Formula & Symmetry & Case & Method & Remark & Average volume per atom [Å³/atom] & experiment \\
\hline
orthorhombic Cd2GeSe4 & Fmm2, No. 42 & - & DFT (PBEsol) & doubtful: it relaxed to a cell whose proportions differ from the given one's by over 8% & 27.5 & - \\
tetragonal Hf2RuNiBi2 & I-42d, No. 122 & - & SevenNet-0 (machine-learned potential) & - & 21.4 & - \\
tetragonal pentaniobium trisilicide (Nb5Si3) & I4/mcm, No. 140 & at 4 GPa & hybrid DFT (HSE06) & - & 15.6 & Nb5Si3 (I4/mcm) at ambient pressure: volume = 15.91 Å³/atom (diffraction) \\
monoclinic VNi2Ge & P21/m, No. 11 & - & DFT (r2SCAN) & - & 12.0 & - \\
triclinic C18H24N2O4 & P-1, No. 2 & at 1 GPa & HSE06+D3 & - & 8.1 & C18H24N2O4 (P-1) at ambient pressure: volume = 9.02 Å³/atom (93 K, diffraction) \\
hexagonal EuGaSi & P63/mmc, No. 194 & - & SevenNet-0 (machine-learned potential) & - & 22.4 & - \\
orthorhombic ZrTi2C3 & Immm, No. 71 & - & PET-OMAD-S (machine-learned potential) & - & 10.9 & - \\
monoclinic FeCo2Se4 & C2/m, No. 12 & - & SevenNet-l3i5 (machine-learned potential) & - & 16.7 & - \\
Ge6SSe2Te3 & C2/m & at 0.5 GPa & DFT (PBEsol) & - & 22.9 & - \\
RhSn2 & I4/mcm & +2% biaxial strain in the (001) plane & MACE-MPA-0 (machine-learned potential) & - & 20.7 & unstrained RhSn2 (I4/mcm): volume = 19.37 Å³/atom (diffraction) \\
tetragonal MgCuO2 & I4mm, No. 107 & - & HSE06+D3(BJ) & doubtful & 12.6 & - \\
SrRhCoSnSi & Imm2 & - & DFT (PBEsol) & - & 18.9 & - \\
monoclinic TiFeB2 & P21/c, No. 14 & - & DFT (r2SCAN) & - & 9.4 & - \\
monoclinic Ca5P8 & C2/m, No. 12 & +1% biaxial strain in the (001) plane & DFT (r2SCAN) & - & 22.9 & - \\
Ge2Sn2STe3 & P4/mmm & - & SevenNet-0 (machine-learned potential) & - & 28.3 & - \\
orthorhombic GaAlS3 & Cmc21, No. 36 & - & r2SCAN+D3(BJ) & - & 19.4 & - \\